r²SCAN gives cubic YB₁₂ [Fm3̄m] a bulk modulus of 223 GPa.

LDA predicts that NaLiBaGa2O2N2 [P2/m] has a bulk modulus of 106 GPa.

r2SCAN+rVV10 predicts that triclinic Ag₃AuGa₄Te₈ [P1] has a bulk modulus of 51 GPa.

r2SCAN+rVV10 gives orthorhombic LiIn₃AlAs₃Se₂ [Imm2] a bulk modulus of 50 GPa.

r2SCAN+U gives rhombohedral CaCoTi₂O₆ [R3] a bulk modulus of 166 GPa.

r2SCAN+rVV10 predicts that orthorhombic TlAg₃In₂S₆ [C222] has a bulk modulus of 61 GPa.

r²SCAN predicts that orthorhombic Rh₂PdSi [Pnma] has a bulk modulus of 223 GPa.

r2SCAN+rVV10 gives Ag3PS4 [Cm] a bulk modulus of 49 GPa.

r2SCAN+rVV10 gives cubic Ag₃Sn₅P₆ [I4̄3m] a bulk modulus of 63 GPa.

r2SCAN+rVV10 gives PdGeS [P213] a bulk modulus of 125 GPa.

r²SCAN predicts that cubic Zn₃Al [Pm3̄m] has a bulk modulus of 88 GPa.

r2SCAN+rVV10 predicts that orthorhombic Hf₄TaReTe₄ [Cmmm] has a bulk modulus of 63 GPa.

r²SCAN predicts that orthorhombic PbGeO₃ [Cmc2₁] has a bulk modulus of 32 GPa. Measurements on PbGeO3 (Pm-3m) find a bulk modulus of 196 GPa (powder, Birch-Murnaghan fit to diamond-anvil-cell P-V data).

r²SCAN gives monoclinic CdZnP₄ [Pc] a bulk modulus of 68 GPa.

r²SCAN gives trigonal Tb₅YN₄ [P3̄m1] a bulk modulus of 101 GPa.

r²SCAN gives tetragonal Li₃MgHf₈Zr₄N₁₆ [I4/mmm] a bulk modulus of 252 GPa.

r2SCAN+rVV10 predicts that TlMg2SbO6 [R3] has a bulk modulus of 151 GPa.

r2SCAN+rVV10 predicts that rhombohedral CsAcS₂ [R3̄m] has a bulk modulus of 38 GPa.

r²SCAN gives cubic La₄BiTe₃ [Pm3̄m] a bulk modulus of 56 GPa.

r²SCAN predicts that hexagonal YCu₃Be₂ [P6/mmm] has a bulk modulus of 118 GPa.

GGA-PBEsol gives Ca2Pt3In [R-3m] a bulk modulus of 121 GPa.

r2SCAN+rVV10 predicts that monoclinic GeSiH₃ [C2/m] has a bulk modulus of 16 GPa.

r²SCAN predicts that rhombohedral CoNi₂Cu [R3̄m] has a bulk modulus of 205 GPa.

r²SCAN gives tetragonal Ta₅ZnGe₂ [I4/mcm] a bulk modulus of 205 GPa.

r2SCAN+rVV10 predicts that cubic W₃Mo [Pm3̄n] has a bulk modulus of 310 GPa.

r²SCAN predicts that monoclinic CaLaO₂(O₂) [Cm] has a bulk modulus of 68 GPa.

r²SCAN predicts that rhombohedral MoTc₆C [R3̄] has a bulk modulus of 312 GPa.

r2SCAN+rVV10 gives rhombohedral graphite (C) [R3̄m] a bulk modulus of 164 GPa. Experiment gives C (diamond, Fd-3m) a bulk modulus of 442 GPa.

r²SCAN gives tetragonal Mn₆AlSi [P4/mmm] a bulk modulus of 126 GPa.

r2SCAN+U gives BeMo2O4 [Ima2] a bulk modulus of 184 GPa.

r2SCAN+rVV10 gives Bi5Pd2Ge3Sb5O30 [P312] a bulk modulus of 160 GPa.

r2SCAN+rVV10 gives orthorhombic CdAs₂ [Pna2₁] a bulk modulus of 53 GPa.